formula & symmetry & case & experiment & theory & remark & result \\
\hline
In$_4$Al$_2$P$_3$Sb$_2$As & Cm & - & - & GGA-PBEsol & - & calculated direct band gap 0.246 eV \\
PbZnO2 & P4mm & +2.4% uniaxial strain along [110] & - & rev-vdW-DF2 & - & elastic strain energy 4.851 meV/atom; uniaxial stress (tension positive) 4.016 GPa \\
HZO (HfZrO$_4$) & Pc & +1% biaxial strain in the (010) plane & - & r²SCAN & - & elastic strain energy 1.871 meV/atom; mean biaxial stress (tension positive) 2.653 GPa \\
silver chromium diselenide (AgCrSe$_2$) & R3m & +0.5% biaxial strain in the (0001) plane & unstrained AgCrSe2 (R3m): highest zone-centre phonon 263.7 cm⁻¹ (single crystal, in the basal plane, 14 K, infrared reflectivity) & CHGNet 0.3.0 (machine-learned potential) & without LO-TO splitting & highest optical phonon frequency at Γ 210 cm-1 \\
intermetallic W$_3$Mn & Pm$\bar{3}$n & - & - & MACE-MPA-0 (machine-learned potential) & without LO-TO splitting & highest optical phonon frequency at Γ 145 cm-1 \\
barium zincate (BaZnO$_2$) & P3m1 & at 0.5 GPa & - & GGA-PBE & - & a-axis lattice constant 3.761 Å; length of lattice vector c 6.195 Å; ρ 5.136 g/cc; ⟨d$_{NN}$⟩ 2.132 Å \\
CoNi4Si10 & Immm & - & - & DFT-LDA & - & electronic density of states near the Fermi level (within about 0.4 eV) 0.223 states/eV per atom \\
CaCoNiAs2 & I-4m2 & -2% biaxial strain in the (110) plane & - & GGA-PBEsol & - & (110) out-of-plane strain 2.865 % \\
Ca3NbCAs2 & P-6m2 & - & - & GGA-PBEsol & - & atomic volume 22 Å^3/atom \\
intermetallic NiFe & P$\bar{6}$m2 & -0.8% uniaxial strain along [1-100] & - & GGA-PBEsol & - & mean transverse strain ε$_{trans}$ 0.266 % \\
C14 TiZn$_2$ & - & - & - & TPSS & doubtful & electronic density of states near the Fermi level (within about 0.4 eV) 1.089 states/eV per atom \\
lanthanum scandate (LaScO$_3$) & R$\bar{3}$c & - & LaScO3 (Pnma): band gap 6.0 eV (onset of optical conductivity) & PW91 & - & calculated band gap E$_g$ 4.0 eV \\
cesium lead tin bromide Cs$_2$PbSnBr$_6$ & Fm$\bar{3}$m & - & - & r²SCAN & - & electron band mass 0.19 m_0 \\
Pb$_5$SiC$_2$ & P3m1 & - & - & r²SCAN & - & electronic density of states near the Fermi level (within about 0.2 eV) 0.476 states/eV per atom \\
In$_2$AlPAs$_2$ & Imm2 & - & - & GGA-PBEsol & - & m$_h$* (harmonic average over directions) 0.113 m_0 \\
orthorhombic Bi2Se3 & Pnma & - & Bi2Se3 (rhombohedral alpha, R-3m): band gap 0.35 eV & HSE03 & - & calculated band gap E$_g$ 1.4 eV \\
intermetallic Be$_3$Mg & P$\bar{6}$m2 & - & - & MACE-MPA-0 (machine-learned potential) & without LO-TO splitting & highest optical phonon frequency at Γ 579 cm-1 \\
ScH2F & P4/mmm & - & - & GGA-PBEsol & - & C$_{13}$ 8.58 GPa; C$_{33}$ 283.8 GPa; C$_{44}$ 13.27 GPa; ν$_{VRH}$ 0.300; longitudinal sound velocity v$_l$ (polycrystalline) 7.150 km/s; transverse elastic wave velocity in the polycrystal 3.819 km/s \\
cesium silver bismuth antimonide Cs$_2$AgBiSb$_2$ & P$\bar{4}$m2 & - & - & GGA-PBE & - & electronic density of states near the Fermi level (within about 0.2 eV) 0.192 states/eV per atom \\
CoRu & P63/mmc & - & - & DFT-LDA & doubtful: it includes the strain energy of another functional's geometry & ΔH$_f$ 0.2 eV per atom \\
Na$_2$YSe$_2$F & Cmmm & - & - & GW (G₀W₀@PBE) & - & calculated direct band gap 2.842 eV \\
Hg$_2$SeTe & R3m & - & - & PET-OMAD-S+D3(BJ) (machine-learned potential) & - & atomic volume 31 Å^3/atom \\
intermetallic NbV & Cmmm & -1.2% biaxial strain in the (010) plane & - & MACE-MPA-0 (machine-learned potential) & - & elastic strain energy 3.458 meV/atom; mean biaxial stress (tension positive) -3.082 GPa \\
Ga2Al2P3As & Pm & - & - & GGA-PBEsol & - & shortest Al nearest-neighbour distance 2.367 Å; longest Al bond length in the first coordination shell 2.434 Å \\
Eu3Al2Ge4O14 & P321 & - & - & PBE+U & - & atomic volume 13 Å^3/atom \\
SnTaMoSe6 & P3m1 & - & - & r²SCAN & - & calculated band gap E$_g$ 0.0 eV \\
SnGe$_2$Si$_2$ & Cm & +1% biaxial strain in the (001) plane & - & r²SCAN & - & a-axis lattice constant 13.59 Å; cell parameter along the b axis 4.105 Å; length of lattice vector c 9.967 Å; ρ 4.410 g/cc; ⟨d$_{NN}$⟩ 2.440 Å; shortest Ge nearest-neighbour distance 2.397 Å \\
Zn$_2$SSe & P$\bar{4}$m2 & - & - & PW91 & doubtful: it includes the strain energy of another functional's geometry & total energy with respect to the P63mc structure -4.46 meV/atom \\
thenardite (sodium sulphate) & - & - & highest zone-centre phonon 1154 cm⁻¹ (thenardite, Raman spectroscopy) & PBE+D3(BJ) & without LO-TO splitting & highest optical phonon frequency at Γ 1092 cm-1 \\
InAl3N4 & Cm & +1% uniaxial strain along [001] & - & PBE+D3(BJ) & - & elastic strain energy 0.915 meV/atom; uniaxial stress (tension positive) 2.515 GPa \\
ruthenium palladium nickel germanide RuPdNi$_2$Ge$_4$ & Pm & - & - & GGA-PBEsol & - & electronic density of states near the Fermi level (within about 0.2 eV) 0.330 states/eV per atom \\
HfTaC2 & Cm & - & Ta0.5Hf0.5C (alloy, rock salt, Fm-3m): density 13.6 g/cm³ (X-ray diffraction) & r²SCAN & - & a-axis lattice constant 10.17 Å; cell parameter along the b axis 4.532 Å; length of lattice vector c 6.431 Å; ρ 13.59 g/cc; ⟨d$_{NN}$⟩ 2.256 Å; ∠(a, c) of the conventional cell 108.5 degrees \\